{"compound": "TiRe3", "space_group": "P6_3/mmc", "method": "r²SCAN", "calculated band gap [eV]": 0.00}
{"compound": "Zr2N2Se", "space_group": "P6_3/mmc", "method": "HSE", "calculated band gap [eV]": 1.15}
{"compound": "wurtzite aluminum nitride", "method": "r2SCAN+rVV10", "calculated band gap [eV]": 4.92, "experiment": "band gap 6.28 eV"}
{"compound": "ThZr2Co9", "space_group": "R-3m", "method": "r²SCAN", "calculated band gap [eV]": 0.00}
{"compound": "K2Ca3Si3O10", "space_group": "P-1", "method": "HSE", "calculated band gap [eV]": 5.83}
{"compound": "(NH4)2(H3PO4)(SO4)", "space_group": "Pc", "method": "HSE", "calculated band gap [eV]": 7.29}
{"compound": "Ba4Sn3O10", "space_group": "Cmce", "method": "an optimally tuned hybrid with spin-orbit coupling", "calculated band gap [eV]": 5.59}
{"compound": "Y2WO6", "space_group": "P212121", "method": "HSE", "calculated band gap [eV]": 4.82}
{"compound": "NaNbO2", "space_group": "P63/mmc", "method": "HSE", "calculated band gap [eV]": 2.30}
{"compound": "BaSrYSbO6", "space_group": "F-43m", "method": "HSE", "calculated band gap [eV]": 5.61}
{"compound": "hexagonal yttrium indium oxide", "space_group": "P6_3cm", "method": "GW (G₀W₀@r2SCAN)", "calculated band gap [eV]": 3.99, "experiment": "band gap 3.8 eV (powder, diffuse reflectance edge)"}
{"compound": "pyrochlore Sc2Si2O7", "space_group": "Fd-3m", "method": "GW (G₀W₀@r2SCAN)", "calculated band gap [eV]": 6.78}